We ran DFT (PBEsol) on the (111) surface of Ru [Fm-3m] (15.2 Å film) and found that its E$_{surf}$ is 2.81 J/m².
We ran PBEsol+D3 on a two-dimensional crystal of monoclinic BiSbTe$_{3}$ [C2/m] (1L nanosheet) and found that its ionization potential is 5.00 eV.
When orthorhombic Zn$_{2}$Ni$_{2}$TiSiO$_{8}$ [Imm2] is calculated with rigid-ion Morse (force field), the G$_{H}$ is 86.17 GPa, the isotropic Young's modulus in the Voigt–Reuss–Hill (VRH) scheme is 222.5 GPa, the highest Γ-point phonon frequency of the simulation cell is 880.7 1/cm, the alloy formation enthalpy from the F$\bar{4}$3m parent compounds Ni$_{4}$TiSiO$_{8}$ and Zn$_{4}$TiSiO$_{8}$ is 0.036 meV atom⁻¹, the Poisson's ratio from the Hill-averaged bulk and shear moduli is 0.291 and the polycrystalline longitudinal elastic wave velocity v$_{l}$ is 7.388 km s⁻¹.
We ran DFT (PBEsol) on the (010) surface plane of monoclinic MgAl$_{5}$ [C2/m] (thickness t = 4.4 Å) (remark: doubtful) and found that its N(E) within ~0.2 eV of E$_{F}$ is 0.424 states/eV per atom.
When monoclinic ordered W$_{0.5}$Mo$_{0.5}$O$_{3}$ [Pm] is calculated with DFT (PBEsol) (remark: doubtful: it includes the strain energy of another functional's geometry), the enthalpy of formation is -2.06 eV per atom.
When the (111) surface plane of cuprite copper(I) oxide (thickness t = 7.3 Å) is calculated with PBE+D3, the electron affinity χ is 4.31 eV. As measured, Cu2O (cuprite, Pn-3m) has an electron affinity of 3.2 eV.
We ran PBEsol+U on a (001) film of CaGe (about 8 Å thick, with La for the outermost Ca) and found that its N(E) within ~0.2 eV of E$_{F}$ is 0.452 states/eV per atom.
When the (10$\bar{1}$0) surface plane of hcp nickel (thickness t = 6.4 Å) is calculated with r2SCAN+rVV10, the work function is 4.89 eV. In experiments on Ni (Fm-3m), the work function is 5.35 eV.
When a neutral carbon self-interstitial in rhombohedral ordered Ge$_{0.5}$Si$_{0.5}$C [R3m] (28-atom supercell, elemental reference states) is calculated with DFT (PBE) (remark: doubtful: it includes the strain energy of another functional's geometry), the defect formation enthalpy ΔH$_{f}$ is 5.81 eV.
When the (0001) surface plane of Na3As-type sodium antimonide (thickness t = 18.9 Å) is calculated with WC (remark: doubtful: it includes the strain energy of another functional's geometry), the E$_{surf}$ is 0.28 J/m².
When indium on the zinc site (site 1 of 2) in 4H-zinc sulphide (on 1 of 16 sublattice sites) is calculated with DFT (PBEsol), the substitutional energy is 1.98 eV.
When the (0001) surface plane of hcp iron [P6$_{3}$/mmc] (thickness t = 21.1 Å) is calculated with r2SCAN meta-GGA (remark: doubtful: it includes the strain energy of another functional's geometry), the E$_{surf}$ is 3.16 J/m². Experimentally, Fe (phase not stated) has a mean surface energy of 1.95 J/m² (crystal-vapor).
When a neutral nitrogen vacancy defect (next to 2 Sn and 3 Zn) in hexagonal zinc tin nitride (ZnSnN$_{2}$) [P$\bar{6}$m2] (32-atom simulation cell) is calculated with DFT (PBEsol) (remark: doubtful), the N(E) within ~0.4 eV of E$_{F}$ is 0.064 states/eV per atom.
When Sc4InN5 [Immm] is calculated with rev-vdW-DF2, the electron effective mass is 0.31 m_0.
We ran PET-MAD-S 1.6 (machine-learned potential) on the (11$\bar{2}$0) surface plane of trigonal SnGe$_{2}$SeTe$_{2}$ [P3m1] (thickness t = 8.5 Å) and found that its E$_{surf}$ is 0.28 J/m².
We ran DFT (PBE) on the (100) surface plane of orthorhombic TiVGe$_{2}$ [Imm2] (thickness t = 4.8 Å) and found that its work function is 3.89 eV.
When the (010) surface of NaAgH2F4 [C2/m] (7.0 Å film) is calculated with DFT (PBEsol), the ionization potential is 5.90 eV.
When a (0001) film of Fe3Co2 (about 8 Å thick ({111} on the underlying cubic axes), with Mn for the outermost Co) is calculated with DFT (PBE), the work function is 3.65 eV.
We ran DFT (PBEsol) on Si substituting for Ga (site 2 of 2) in InGa2AlO6 [R3] (1 in 8) and found that its a-axis lattice constant is 5.062 Å, its unit cell dimension c is 13.75 Å, its average distance from the dopant site to its 6 nearest neighbors is 1.826 Å and its change in cell volume per atom is 0.158 %.
We ran MACE-MPA-0 (machine-learned potential) on BaAg2GeSe4 [I222] and found that its volume per atom is 27.6 A^3/atom. In the lab, BaAg2GeSe4 (I222) shows a volume of 26.44 Å³/atom (diffraction).
When rhombohedral GeBiTe$_{2}$ [R$\bar{3}$m] is calculated with PET-OMAD-S (machine-learned potential), the elastic tensor component C$_{44}$ is 40.05 GPa, the Poisson's ratio from the Hill-averaged bulk and shear moduli is 0.344, the polycrystalline longitudinal elastic wave velocity v$_{l}$ is 3.127 km s⁻¹, the shear sound speed (polycrystalline) is 1.524 km s⁻¹ and the Debye temperature from elastic constants is 166.5 K.
When a two-dimensional crystal of monoclinic Al$_{8}$Te$_{2}$Se$_{3}$S$_{3}$ [Cm] (1L nanosheet) is calculated with HSE06@PBE, the calculated band gap E$_{g}$ is 2.12 eV.
We ran PW91 on orthorhombic nickel monosilicide (NiSi) [Pmmn] and found that its DOS at E$_{F}$ is 0.274 states/eV per atom and its avg. Fermi velocity v$_{F}$ is 5.934 10⁵ m/s.
We ran DFT (PBEsol) on Co substituting for Al in WAlN2 [P3m1] (25% Co) and found that its N(E) within ~0.4 eV of E$_{F}$ is 0.485 states/eV per atom.